First-principles data

formula & symmetry & system & functional & remark & result & experiment \\
\hline
Lu2GeMoO8 & I-4 & on the lattice of La2GeMoO8 & PBEsol & - & computed electronic band gap 2.2 eV & - \\
WV2S2Se4 & Cm, No. 8 & - & PBEsol & - & density of states within about 0.2 eV of the Fermi energy 0.441 states/eV per atom; spin polarisation in the vicinity of the Fermi level 2.91 %; maximum site-projected spin moment 0.925 μB & - \\
Al2Tl2TeSe3 & P3m1, No. 156 & - & HSE06 & without LO-TO splitting & highest phonon wavenumber at q = 0 (without LO–TO splitting) 357 cm-1 & - \\
CaMgZn2Al & I-4m2, No. 119 & - & HSE03 & without LO-TO splitting & highest phonon wavenumber at q = 0 (without LO–TO splitting) 260 cm-1 & - \\
Bi4As2Se3S & Cm, No. 8 & - & PBEsol+SOC & doubtful: it includes the strain energy of another functional's geometry & ΔEf -0.2 eV/atom & - \\
Ti3InB & Pm-3m, No. 221 & - & optPBE-vdW & - & bulk modulus 123 GPa & - \\
SrCuPtGa2 & I-4m2 & - & PET-OMat-S (machine-learned potential) & - & minimum optical phonon frequency ω_min at the Γ point (imaginary modes negative) 16.84 cm-1 & - \\
Sc2AgSn & Fm-3m, No. 225 & at the lattice parameters of Y2AgSn & r²SCAN-L & - & density of states within about 0.2 eV of the Fermi energy 1.259 states/eV per atom; average band velocity magnitude at EF 1.784 10⁵ m/s & - \\
LaAu2Al & R-3m, No. 166 & - & HSE06 & - & computed electronic band gap 0.0 eV & - \\
La3Zn2Ga & Cmmm, No. 65 & - & PBEsol & - & minimum optical phonon frequency ω_min at the Γ point (imaginary modes negative) 20.62 cm-1 & - \\
Rb2PBr5 & I4mm, No. 107 & - & HISS & - & electron effective mass m* 0.57 m0 & - \\
WMoSi2 & P-6m2, No. 187 & - & RPA@r²SCAN & - & ΔEf -0.1 eV/atom & - \\
BaAu2 & P6/mmm, No. 191 & - & PBEsol+SOC & - & atomic volume 27 Å³/atom & volume = 27.44 Å³/atom (diffraction) \\
La3Tl3S3Te2Se & Cm, No. 8 & - & r²SCAN & - & electron effective mass m* 0.96 m0 & - \\
CoPtAl5 & Cm, No. 8 & at the lattice parameters of CoNiAl5 & r²SCAN & - & electron-phonon mass enhancement parameter λ 0.276; mean free path of electrons at room temperature 13.19 nm & - \\
Pt5Ni & P4/mmm, No. 123 & - & PET-OMat-S (machine-learned potential) & without LO-TO splitting & highest phonon wavenumber at q = 0 (without LO–TO splitting) 235 cm-1 & - \\
LaIn3Cu4O8 & R-3m, No. 166 & - & r²SCAN & - & crystal density 6.073 g/cm³; mean nearest-neighbour distance 1.928 Å; unit cell dimension a 6.888 Å; c 17.28 Å; avg. distance from La to its 6 NNs 2.395 Å; avg. distance from In to its 6 NNs 2.210 Å & - \\
MgLa2SiO6 & I4/m & -2.4% biaxial strain in the (001) plane & mBEEF & - & computed electronic band gap 3.8 eV & - \\
MgAg2SiS4 & I-42m & on the lattice of MgAg2GeS4 & r²SCAN & - & ε(0) 8 & - \\
Nb2Ga & P-62m & - & LDA & doubtful: it includes the strain energy of another functional's geometry & ΔEf -0.2 eV/atom & - \\
Sr6SnS8 & Fm-3m & - & TM & - & atomic volume 28 Å³/atom & - \\
InGa7Se6S2 & P3m1 & at 0.5 GPa & rVV10 & - & minimum optical phonon frequency ω_min at the Γ point (imaginary modes negative) 14.22 cm-1 & - \\
Ti2NiAg & Fm-3m, No. 225 & at the lattice parameters of Sc2NiAg & LDA & - & density of states within about 0.2 eV of the Fermi energy 1.927 states/eV per atom; average band velocity magnitude at EF 1.983 10⁵ m/s; maximum site-projected spin moment 0.000 μB & - \\
anti-CdI2-type Ti2O & - & -1% uniaxial deformation along [1-100] & PBEsol & - & atomic volume 12 Å³/atom & - \\
Ag2CdSnS4 & I-42m, No. 121 & - & r²SCAN & - & highest zone-center phonon frequency of the computed cell 335.8 cm-1 & - \\
CuMg3Zn2 & Amm2 & - & PET-OMat-S (machine-learned potential) & - & ΔEf -0.1 eV/atom & - \\
Sc3WRu4 & P4/mmm, No. 123 & - & SevenNet-0 (machine-learned potential) & - & modulus of rigidity (Hill average) 41.65 GPa; aggregate Young's modulus Y (VRH) 116.5 GPa; elastic stiffness constant C11 249.8 GPa; elastic stiffness constant C12 169.2 GPa; elastic stiffness constant C13 157.9 GPa; elastic stiffness constant C33 254.6 GPa & - \\
Fr2Rb6Te3Se & Fmm2, No. 42 & - & r²SCAN & - & atomic volume 53 Å³/atom & - \\
AuVO3 & Cm, No. 8 & - & PBEsol & doubtful & hole effective mass mh* harmonically averaged over directions 1.065 m0 & - \\
MgSc2ZrO & P4/mmm, No. 123 & - & MACE-MPA-0 (machine-learned potential) & without LO-TO splitting & highest phonon wavenumber at q = 0 (without LO–TO splitting) 400 cm-1 & - \\
RbKAuP & P2_1/m, No. 11 & - & r²SCAN & - & mean P-site bond distance (CN = 2) 2.404 Å & - \\
AgCo2Al3 & P4/mmm & - & WC & - & density of states within about 0.2 eV of the Fermi energy 0.530 states/eV per atom & - \\